Computed values

* layered hexagonal (held flat) AlN with Zn on 33.3% of the cation sites and Ta on 16.7% of the cation sites, stress-free, one quasi-random Al24Zn16Ta8N48 cell: r2SCAN+rVV10 (remark: not checked against measurements) unit-cell edge length a 3.380 Å, lattice constant c 4.395 Å
* wurtzite Al0.75Sc0.25N with Mg on 4.17% of the cation sites and O on 4.17% of the anion sites, stress-free, one quasi-random Al34Sc12Mg2N46O2 cell: LDA (remark: not checked against measurements) unit-cell edge length a 3.210 Å, lattice constant c 4.945 Å
* TiO2:Al,H (rutile, 1 Al_Ti + 1 H_i in 8 f.u.), (001) film at a biaxial strain of 0%, lowest-energy atomic arrangement found, space group P1, ideal rutile basis with a ≤ b: r2SCAN+rVV10 (remark: not checked against measurements) unit-cell edge length a 4.521 Å, lattice constant b 4.637 Å, lattice parameter c 2.942 Å, volume per f.u. 30.84 Å3, maximum lattice angle deviation from 90° 0.8 deg
* halite-type AlN with scandium replacing 45.8% of the host cations, zero stress, one Al26Sc22N48 special quasirandom structure (SQS): r2SCAN+rVV10 unit-cell edge length a 4.272 Å
* polar orthorhombic Hf0.25Zr0.75O2 (space group 29) with a cation-site Ge fraction of 6.25%, zero stress, one Zr23Hf7Ge2O64 special quasirandom structure (SQS): PBEsol (remark: not checked against measurements) unit-cell edge length a 5.274 Å, b 5.024 Å, lattice constant c 5.053 Å
* ScAuGe (P6_3mc, #186): r2SCAN lattice parameter along the a axis 4.324 Å, lattice parameter c 6.913 Å [experimental value: a = 4.308, c = 6.846 Å (diffraction)]
* polar orthorhombic (Pca21) HfO2, (101) film at +2% biaxial strain: LDA (remark: not checked against measurements) unit-cell edge length a 5.189 Å, b 5.077 Å, lattice constant c 5.008 Å
* wurtzite ZnO co-doped with Li (8.33% of cation sites) and Ga (8.33% of cation sites), zero stress, one Zn40Li4Ga4O48 special quasirandom structure (SQS): PBEsol (remark: not checked against measurements) unit-cell edge length a 3.222 Å, lattice constant c 5.180 Å
* trigonal IrTe2: PBEsol (remark: without dispersion, so weakly bound layers or chains may lie too far apart) lattice parameter along the a axis 3.937 Å, lattice parameter c 5.330 Å [experimental value: a = 3.93 Å (CdI2 type)]
* polar orthorhombic (Pca21) ZrO2 with Er on 18.8% of the cation sites and compensating vacancies on 4.69% of the O sites, zero stress, one Zr26Er6O61 special quasirandom structure (SQS): r2SCAN+rVV10 (remark: not checked against measurements; the polar phase is strongly distorted; a more distorted form of the stress-free polar phase is lower) unit-cell edge length a 5.236 Å, b 5.123 Å, lattice constant c 5.159 Å
* wurtzite AlN with Lu on 16.7% of the cation sites, (0001) film at -1% biaxial strain, one quasi-random Al40Lu8N48 cell: LDA (remark: not checked against measurements) unit-cell edge length a 3.157 Å, lattice constant c 5.049 Å
* scandium-doped wurtzite GaN (37.5% of cation sites), zero stress, one Ga30Sc18N48 special quasirandom structure (SQS): PBEsol unit-cell edge length a 3.314 Å, lattice constant c 5.191 Å
* polar orthorhombic (Pca21) HfO2 with In on 6.25% of the cation sites and compensating vacancies on 1.56% of the O sites, (111) film at 0% biaxial strain, one quasi-random Hf30In2O63 cell: LDA (remark: not checked against measurements) unit-cell edge length a 5.191 Å, b 4.987 Å, lattice constant c 5.013 Å
* GaN in the B4 (wurtzite) structure, -2% biaxial strain in the (0001) plane of the film: PBEsol (remark: not checked against measurements) unit-cell edge length a 3.119 Å, lattice constant c 5.236 Å
* zinc-blende-type Al0.67Sc0.33N alloyed with Ge, with cation-site fractions of 6.25% Ge and 2.08% compensating vacancies, zero stress, one Al28Sc16Ge3N48 special quasirandom structure (SQS): r2SCAN (remark: not checked against measurements) unit-cell edge length a 4.549 Å
* polar orthorhombic (Pca21) HfO2 with Cr on 6.25% of the cation sites and compensating vacancies on 1.56% of the O sites, zero stress, one Hf30Cr2O63 special quasirandom structure (SQS): LDA (remark: not checked against measurements) unit-cell edge length a 5.171 Å, b 4.968 Å, lattice constant c 4.980 Å
* Heusler Au2ScAl: r2SCAN (remark: the lattice has imaginary phonons at 295 K in one or more functionals) lattice parameter along the a axis 6.5493 Å [experimental value: a = 6.53 Å]
* 8-formula-unit anatase TiO2 supercell with 4 Si substituted for Ti, single SQS, zero stress, space group P2221, ideal anatase axes with a ≤ b: LDA (remark: not checked against measurements) unit-cell edge length a 3.604 Å, lattice constant b 3.604 Å, lattice parameter c 9.040 Å, volume per f.u. 29.35 Å3, maximum lattice angle deviation from 90° 0.1 deg
* indium-doped wurtzite AlN (16.7% of cation sites), (0001)-oriented film at -1% biaxial strain, single Al40In8N48 special quasirandom structure: LDA (remark: not checked against measurements) unit-cell edge length a 3.122 Å, lattice constant c 5.104 Å
* polar orthorhombic (Pca21) HfO2 with Dy on 6.25% of the cation sites and compensating vacancies on 1.56% of the O sites, zero stress, one Hf30Dy2O63 special quasirandom structure (SQS): LDA (remark: not checked against measurements) unit-cell edge length a 5.196 Å, b 4.993 Å, lattice constant c 5.027 Å
* Sc-substituted GaN in the layered hexagonal phase, kept flat, with Sc at 66.7% cation-site occupancy, zero stress, one Sc32Ga16N48 special quasirandom structure (SQS): r2SCAN+rVV10 unit-cell edge length a 3.583 Å, lattice constant c 4.496 Å
* polar orthorhombic (Pca21) Hf0.5Zr0.5O2 with Tb on 12.5% of the cation sites and compensating vacancies on 3.12% of the O sites, zero stress, one Hf14Zr14Tb4O62 special quasirandom structure (SQS): HSE06 (remark: not checked against measurements) unit-cell edge length a 5.273 Å, b 5.091 Å, lattice constant c 5.140 Å
* cadmium-doped wurtzite ZnO (25% of cation sites), (0001)-oriented film at +1% biaxial strain, single Zn36Cd12O48 special quasirandom structure: r2SCAN+rVV10 (remark: not checked against measurements) unit-cell edge length a 3.353 Å, lattice constant c 5.237 Å
* AlB2-type MgB2 (P6/mmm, #191): RPBE lattice parameter along the a axis 3.0954 Å, lattice parameter c 3.5601 Å [experimental value: a = 3.086, c = 3.524 Å (hexagonal AlB2-type, ceramic, X-ray diffraction)]